Computed values

Ba2ScSbO6 (Fm-3m) | DFT-HSE06 | calculated band gap: 5.3 eV [measured: band gap = 4.2 eV (powder, diffuse reflectance)]